First-principles data

CrPt$_2$LiO$_4$ (P4/nmm) by PBE+U => largest spin moment on one atom 3.500 μB
Cu$_4$Au$_2$Gd$_2$As$_5$ (I4/mmm) by PBE+U => largest spin moment on one atom 6.910 μB
Pt$_4$Co$_3$LiO$_{12}$ (Im-3) by r²SCAN => largest spin moment on one atom 2.320 μB
LaRuFe2O6 (R3, no. 146) by r²SCAN => largest spin moment on one atom 3.741 μB
NbTiHf$_2$O$_8$ (P1) by PBEsol => largest spin moment on one atom 0.497 μB
grattarolaite (Fe$_3$PO$_7$), -1.2% equibiaxial strain in (0001) by LDA (remark: not the ground state) => largest spin moment on one atom 4.161 μB; vs measured: unstrained Fe3PO7 (rhombohedral, non-centrosymmetric, R3m): ordered moment 4.3 μB (powder, for Fe)
CoNaS$_2$O$_8$ (Pnnm) by r²SCAN => largest spin moment on one atom 0.010 μB
MoBaP$_2$O$_8$ (C2/m), +2% equibiaxial strain in (001) by LDA => largest spin moment on one atom 1.545 μB; vs measured: MoBaP2O8 (C2/m): ordered moment 1.42 μB (for Mo, with a calculated covalent form factor, at 1.5 K, by neutron diffraction, on a powder)
VTe (Cmcm) by r²SCAN => largest spin moment on one atom 2.241 μB
NiAg$_2$SiO$_4$ (Pc) by PBE+U => largest spin moment on one atom 1.800 μB
elpasolite CrKRb$_2$F$_6$ by PBE+U => largest spin moment on one atom 2.910 μB
cubic MoNiSr$_2$O$_6$, at p = 4.5 GPa by vdW-DF-cx => largest spin moment on one atom 1.542 μB; vs measured: MoNiSr2O6 (I4/m) at ambient pressure: ordered moment 1.88 μB (for Ni, 20 K, neutron powder diffraction)
PrOI (P4/nmm) by PBE => largest spin moment on one atom 1.894 μB
NbCr$_3$O$_7$ (P-1) by PBE+U => largest spin moment on one atom 3.050 μB
double perovskite IrGd$_2$MgO$_6$ by PBE+U => largest spin moment on one atom 6.840 μB
VNiK$_2$F$_8$ (P2/c) by r²SCAN => largest spin moment on one atom 1.740 μB
TiMnKF$_7$ (Cmcm) by r²SCAN => largest spin moment on one atom 4.610 μB
VTaO$_4$ (Cmmm) by rSCAN (remark: not the ground state) => largest spin moment on one atom 1.752 μB
Mn$_2$LuCsO$_6$ (P-6m2), at p = 3 GPa by SCAN => largest spin moment on one atom 2.680 μB
VMoS$_3$Te (P3m1), +2.4% equibiaxial strain in (0001) by LDA => largest spin moment on one atom 0.305 μB
MoVO$_5$, freestanding sheet, -2% in-plane uniaxial strain perpendicular to the shortest lattice vector by r²SCAN => largest spin moment on one atom 0.629 μB, energy relative to the unstrained cell -3.158 meV/atom, uniaxial stress, positive in tension -0.610 N/m
NiF$_2$ (P4$_2$/mnm), lattice fixed to that of VF$_2$ by HSE06 => largest spin moment on one atom 1.827 μB; vs measured: unstrained NiF2 (rutile, P42/mnm): ordered moment 2 μB (for Ni)
TiLuSi$_2$O$_7$ (C2/c) by r²SCAN => largest spin moment on one atom 0.899 μB
ordered CrI$_{0.5}$Br$_{2.5}$, freestanding sheet, in-plane strain: -2%, biaxial by PBE => largest spin moment on one atom 2.883 μB
FeBi2Se4, sheet, +1.5% biaxial strain in its plane by HSE06 => largest spin moment on one atom 3.515 μB
inverse Heusler AlCoMn$_2$, +0.8% equibiaxial strain in (001) by PBEsol (remark: doubtful) => largest spin moment on one atom 2.450 μB, energy relative to the unstrained cell 1.236 meV/atom, mean in-plane stress, positive in tension 2.285 GPa
PbFe$_6$Y$_{12}$ (Im-3) by PBE => largest spin moment on one atom 1.440 μB
ilmenite-type MnNiO3 (R-3), +4.5% uniaxial strain along [1-100] by HSE06 (remark: not the ground state) => largest spin moment on one atom 3.171 μB; vs measured: unstrained MnNiO3 (R-3): ordered moment 2.2 μB (for Mn, neutron diffraction)
KRb3Ni2O4 (Amm2), +2.4% biaxial strain in the (001) plane by HSE06 => largest spin moment on one atom 1.414 μB
MnSrOTe (Cmcm) by HSEsol => largest spin moment on one atom 3.603 μB
Li2NiW2O8 (P-1), +2% biaxial strain in the (010) plane by LDA+U => largest spin moment on one atom 1.738 μB; vs measured: Li2NiW2O8 (P-1): ordered moment 1.8 μB (for Ni, at 1.5 K, by neutron diffraction, on a powder)
AlFeLa$_2$O$_6$ (R-3) by PBEsol => largest spin moment on one atom 0.878 μB